Ca2InOsO6 (space group P21/c); r2SCAN meta-GGA; volume 12.2 Å³/atom
Fe2O(SO4)2 (space group C2/m); r2SCAN+U; energy of formation -1.57 eV/atom
ThSi (space group Fm-3m); r2SCAN meta-GGA; density 7.80 g/cm³; cohesive energy 6.01 eV/atom; states at Fermi level 0.267 per eV per atom; vs measured: ThSi (orthorhombic, Pnma): density = 9.03 g/cm³ (theoretical density)
hexagonal ZnMoN₂ (space group P6₃mc); r2SCAN meta-GGA; volume 10.6 Å³/atom
(110) tetragonal LaCo₉Si₄ surface (space group I4/mcm); r2SCAN meta-GGA; work function 3.58 eV
tetragonal InAlSb₂ (space group P4̄m2); HSE06 with spin-orbit coupling; band gap with spin-orbit coupling in HSE06 1.02 eV; split-off energy of the valence edge in HSE06 0.768 eV; spin splitting at the valence edge in HSE06 0.000 meV; linear coefficient of the valence edge's spin splitting in HSE06 0.04 eV Å; share of Rashba's pattern in the valence edge's spins in HSE06 0.00 %; spin splitting at the conduction edge in HSE06 0.000 meV
orthorhombic Mg₃MnO₄ (space group Cmmm); r2SCAN+U; volume 9.8 Å³/atom
tetragonal BaHg₈ (space group I4/mmm); r2SCAN meta-GGA; volume 28.2 Å³/atom
Sr2Al2SiO7 (space group P21); r2SCAN meta-GGA; shear modulus 57 GPa; Young's modulus 144 GPa
Be3(PO4)2·2H2O (space group C2/c); r2SCAN+rVV10; energy of formation -2.24 eV/atom
Cd2GeO4 (space group Fd-3m); r2SCAN meta-GGA; volume 12.5 Å³/atom; vs measured: Cd2GeO4 (Pnma): volume = 13.54 Å³/atom (diffraction)
(100) orthorhombic Cd₃MnTe₄ surface (space group Pmm2); r2SCAN+rVV10; surface energy 0.41 J/m2
cubic Sc₄PdZn₃ (space group Im3̄m); r2SCAN meta-GGA; volume 18.3 Å³/atom
trigonal SrCa₂(CO₃)₃ (space group P31c); HSE06 hybrid DFT; calculated band gap 6.54 eV
monoclinic Cs₂In₂As₂O (space group C2/m); r2SCAN+rVV10; volume 29.3 Å³/atom
orthorhombic Ba₂CuS₃ (space group Cmc2₁); r2SCAN meta-GGA; net moment 0.00 μB/atom